Simulation summary

Q: What does r²SCAN+rVV10 give for SrHg2In (Fm-3m)?
A: The net moment is 0.00 μB per atom.

Task: estimate the DFT-PBEsol result for the Mo4KO6(100) surface (P4/mbm).
Answer: surface energy 0.92 J/m²

Task: estimate the DFT-r2SCAN result for InCdRh (Fddd).
Answer: density 9.13 g/cm³, cohesive energy 3.24 eV/atom and states at Fermi level 0.47 per eV per atom

Q: What does r²SCAN+rVV10 give for KNbTe2 (P63/mmc)?
A: The calculated band gap is 0.79 eV.

Task: estimate the DFT-HSE06 result for Hf3In4O12 (P-1).
Answer: calculated least direct gap 4.28 eV and calculated band gap with spin-orbit coupling 4.28 eV

Q: What does DFT-r2SCAN give for the IrSr3O6(101) surface (P21/c) (remark: perhaps lowered by a distortion)?
A: The surface energy is 1.08 J/m².

Task: estimate the DFT-r2SCAN result for Ir2CaO6 (P-31m).
Answer: bulk modulus 112 GPa

Task: estimate the DFT-HSE06 result for BaK2Ge4B14N14 (P3).
Answer: calculated band gap with spin-orbit coupling 1.67 eV

Q: What does DFT-HSE06 give for Th2KO2Te2Cl (P4/nmm)?
A: The calculated band gap is 1.21 eV.

Task: estimate the DFT-r2SCAN result for dinickel germanide (Pnma).
Answer: net moment 0.00 μB per atom

Task: estimate the r²SCANh result for Sr4SiTeSe (I212121).
Answer: net moment 0.00 μB per atom

Q: What does DFT-r2SCAN give for Pt2NiMo3 (Cmmm)?
A: The energy of formation is -0.18 eV per atom.

Q: What does DFT-r2SCAN give for Nb6AlSc4MnO24 (P-1)?
A: The volume is 11.3 Å³ per atom.

Task: estimate the DFT-r2SCAN result for V3TlO8 (Cmcm).
Answer: mean surface energy of the equilibrium shape 0.33 J/m², share of the equilibrium shape on its main form of face 36 %, flatness of the equilibrium shape 1.23, elongation of the equilibrium shape 1.4, sphericity of the equilibrium shape 0.90 and formation energy of a 5 nm particle -2.286 eV per atom

Task: estimate the DFT-r2SCAN result for manganese(II) molybdate (Cmcm).
Answer: calculated band gap 2.14 eV

Task: estimate the DFT-r2SCAN result for the SrBa4As4(112) surface (Cmce).
Answer: surface energy 0.63 J/m²

Experimentally, WO3 (monoclinic, P21/c) has a formation enthalpy of -842.7 kJ/mol (298 K).
Task: estimate the r²SCAN+U result for tungstic oxide (P-421m).
Answer: energy of formation -2.19 eV per atom

Q: What does DFT-r2SCAN give for Cu4Ta (I4/m)?
A: The density is 11.30 g/cm³, the energy above competing phases is 132 meV/atom and the states at Fermi level is 0.55 per eV per atom.

Q: What does DFT-r2SCAN give for Ir2Ca3 (R-3)?
A: The energy of formation is -0.24 eV per atom.

Q: What does r²SCAN+rVV10 give for α-PtO2 (P-3m1)?
A: The shear modulus is 66 GPa and the Young's modulus is 162 GPa.

Task: estimate the r²SCAN+U result for VAl3O6 (P-1).
Answer: shear modulus 136 GPa and Young's modulus 344 GPa

Task: estimate the DFT-r2SCAN result for the AlZr3(100) surface (Pm-3m).
Answer: surface energy 1.79 J/m²

Q: What does DFT-r2SCAN give for WSc2O6 (P212121)?
A: The density is 5.81 g/cm³, the energy above competing phases is 6 meV/atom and the cohesive energy is 6.88 eV/atom.

Q: What does DFT-r2SCAN give for the PbBe9Cu8Pd2(001) surface (P4/nmm)?
A: The surface energy is 0.25 J/m².

Task: estimate the r²SCAN+rVV10, for its lowest face result for Zn7Hf3Sr2 (P-3m1).
Answer: surface energy 0.41 J/m² and work function 2.97 eV

Measurements on ScCuS2 (P3m1) find a band gap of 2.05 eV (powder, diffuse reflection spectroscopy).
Q: What does DD-r²SCANH with spin-orbit coupling give for ScCuS2 (P3m1)?
A: The calculated band gap is 1.77 eV.

Task: estimate the DFT-r2SCAN result for PaCuSr2O6 (P21/c).
Answer: calculated band gap 1.09 eV

Task: estimate the DFT-r2SCAN result for SrLi4Si2S2 (P-3m1).
Answer: net moment 0.00 μB per atom

Task: estimate the r²SCAN+rVV10 result for Ta6Ba7O21 (P63/mmc).
Answer: net moment 0.00 μB per atom

Task: estimate the DFT-r2SCAN result for HfAlLaBaO6 (R3).
Answer: volume 12.7 Å³ per atom

Task: estimate the DFT-HSE06 result for MgNaP (P4/nmm).
Answer: calculated least direct gap 2.42 eV, density 2.04 g/cm³ and energy above competing phases -100 meV/atom

Q: What does DFT-PBEsol give for the IrBaTe2(001) surface (P4/nmm)?
A: The surface energy is 0.14 J/m².